Computed values

According to optB88-vdW, L12 CrPt3 in Pm-3m (remark: without LO-TO splitting) has a highest zone-center phonon of 192 cm⁻¹.

According to vdW-DF2, rhombohedral Li$_{3}$AuCl$_{4}$ (lithium gold chloride) in R3m (remark: without LO-TO splitting) has a highest zone-center phonon of 421 cm⁻¹.

At the DFT (r2SCAN) level, orthorhombic ordered Ga$_{0.5}$Al$_{0.5}$Sb in Pmm2 (remark: without LO-TO splitting) shows a highest zone-center phonon of 330 cm⁻¹.

According to DFT (r2SCAN), rhombohedral ordered BeMgSe$_{1.5}$Te$_{0.5}$ in R3m (uniaxial strain ∥ [1$\bar{1}$00]: -2%) (remark: without LO-TO splitting) has a highest zone-center phonon of 551 cm⁻¹.

At the SevenNet-0 (machine-learned potential) level, orthorhombic TiMoAuAl intermetallic in Pmmm (remark: without LO-TO splitting) shows a highest zone-center phonon of 280 cm⁻¹.

At the DFT (PBEsol) level, Mo3Cu in P2/m (on the lattice of Mo3Ag) (remark: without LO-TO splitting) shows a highest zone-center phonon of 202 cm⁻¹.

As measured, unstrained KZnF3 (Pm-3m) has a highest zone-centre phonon of 408.1 cm⁻¹ (single crystal, infrared reflectivity at room temperature). At the DFT (PBEsol) level, perovskite potassium zinc trifluoride in Pm-3m (+3% biaxial strain in the (001) plane) (remark: without LO-TO splitting) shows a highest zone-center phonon of 467 cm⁻¹.

According to DFT (PBEsol), tetragonal Ag$_{2}$CdSnS$_{4}$ (silver cadmium tin sulfide) in I$\bar{4}$2m (remark: without LO-TO splitting) has a highest zone-center phonon of 328 cm⁻¹.

According to DFT (PBEsol), Ag5BrI4 in I4/mmm (on the lattice of Na5BrI4) (remark: without LO-TO splitting) has a highest zone-center phonon of 133 cm⁻¹.

At the DFT (PBEsol) level, trigonal ordered Sr$_{0.5}$Ca$_{0.5}$AuGa in P$\bar{3}$m1 (remark: without LO-TO splitting) shows a highest zone-center phonon of 208 cm⁻¹.

According to DFT (r2SCAN), tetragonal Pb$_{2}$TiNbO$_{6}$ (lead titanium niobium oxide) in P4/mmm (+2% biaxial (001) strain at constant perpendicular cell length) (remark: without LO-TO splitting) has a highest zone-center phonon of 602 cm⁻¹.

According to DFT (r2SCAN), LaNiPdAs2 in I-4m2 (+1.5% biaxial strain in the (110) plane) (remark: without LO-TO splitting) has a highest zone-center phonon of 219 cm⁻¹.

According to DFT (PBEsol), rhombohedral CsNaLiP (cesium sodium lithium phosphide) in R3m (remark: without LO-TO splitting) has a highest zone-center phonon of 330 cm⁻¹.

At the DFT (PBEsol) level, rhombohedral In$_{2}$NSb in R3m (remark: without LO-TO splitting) shows a highest zone-center phonon of 555 cm⁻¹.

According to DFT (LDA), chalcopyrite As$_{2}$CdSn (+1.6% biaxial (110) strain at constant perpendicular cell length) (remark: without LO-TO splitting) has a highest zone-center phonon of 217 cm⁻¹.

According to DFT (r2SCAN), tetragonal Zr$_{2}$Ag$_{3}$ intermetallic in P4/nmm ((100) in-plane biaxial strain of -2%) (remark: without LO-TO splitting) has a highest zone-center phonon of 220 cm⁻¹.